First-principles data

Pt2CdZn (space group P4/mmm) by r2SCAN → formation energy per atom -0.53 eV/atom
UAsS (space group #129) by r2SCAN+rVV10 → formation energy per atom -1.47 eV/atom
KNa2Bi (space group Fm-3m) by PBE → volume per atom 31.6 Å3/atom
ScCr2VS6 (space group #148) by r2SCAN+rVV10 → volume per atom 18.3 Å3/atom
Be2SiON2 (space group #119) by r2SCAN, harmonic → lowest zone-centre optical mode frequency calculated with r2SCAN (negative if imaginary) 370 cm^-1, frequency of the top phonon branch at Γ at the r2SCAN level, ignoring LO-TO splitting 958 cm^-1, r2SCAN minimum phonon frequency ω_min over cell-doubling modes (< 0 if imaginary) 198 cm^-1, wavenumber of the largest imaginary mode at the r²SCAN level (written as negative, 0 if absent) 0 cm^-1, maximum phonon energy ħω_max (r²SCAN) 1095 cm^-1, avg. phonon freq. (DFT, r2SCAN) 628 cm^-1
LaCo4 (space group #139) by r2SCAN → formation energy per atom 0.06 eV/atom
Ag3FeI6 (space group #148) by r2SCAN+rVV10 → D_calc 6.18 g/cc, energy above the convex hull of competing phases 46 meV per atom, cohesive energy (E_coh) 2.56 eV/atom
LaEuScZrO6 (space group Pc) by r2SCAN → D_calc 6.42 g/cc, energy above the convex hull of competing phases 6 meV per atom, cohesive energy (E_coh) 6.98 eV/atom
NiMn2Cr2Se6 (space group P-31c) by r2SCAN → maximum atomic magnetic moment μ_max 4.32 μB, spontaneous magnetization 0.76 T
TmP5 (space group #11) by r2SCAN → D_calc 4.51 g/cc
AgBiP2Se6 (space group #148) by r2SCAN → D_calc 5.13 g/cc, energy above the convex hull of competing phases -18 meV per atom, cohesive energy (E_coh) 2.95 eV/atom
LiCuCo4O8 (space group #216) by r2SCAN → theoretical Eg 0.00 eV
VMo4GeB2 (space group #140) by r2SCAN → bulk modulus 267 GPa
BaTi(BO3)2 (space group #176), no spin by r2SCAN+rVV10 → bulk modulus 112 GPa
CoCl2 (space group #164) by r2SCAN+rVV10 → theoretical lowest direct bandgap 1.59 eV; vs measured: CoCl2 (R-3m): optical gap 3.35 eV (single crystal, charge-transfer absorption edge)
SmMo2SiC (space group Cmcm) by PBE → bulk modulus 167 GPa
La2Cu6Zn11 (space group #166) by r2SCAN → volume per atom 15.5 Å3/atom
Lu2BeSe4 (space group Fd-3m) by r2SCAN+rVV10 → total magnetic moment per atom 0.00 μB/atom
NbPtSi (space group #62) by r2SCAN → D_calc 11.52 g/cc, energy above the convex hull of competing phases -108 meV per atom, cohesive energy (E_coh) 6.46 eV/atom, D(EF) 0.49 per eV per atom
SrFeO2F (space group #74) by r2SCAN → maximal altermagnetic spin-splitting energy 0.05 eV, avg. altermagnetic splitting ΔE_avg 0.015 eV, E(lowest non-altermagnetic order) − E(lowest altermagnetic order) 38.9 meV per magnetic atom
Lu2PH3 (space group #164) by r2SCAN → total magnetic moment per atom 0.00 μB/atom
MgNiP (space group #194) by r2SCAN → formation energy per atom -0.61 eV/atom
Rb2Hg3Se4 (space group #72) by r2SCAN+rVV10 → D_calc 6.64 g/cc, energy above the convex hull of competing phases -61 meV per atom, cohesive energy (E_coh) 2.35 eV/atom
LaHfIr (space group #129) by PBE → D_calc 11.38 g/cc, cohesive energy (E_coh) 6.69 eV/atom, D(EF) 1.21 per eV per atom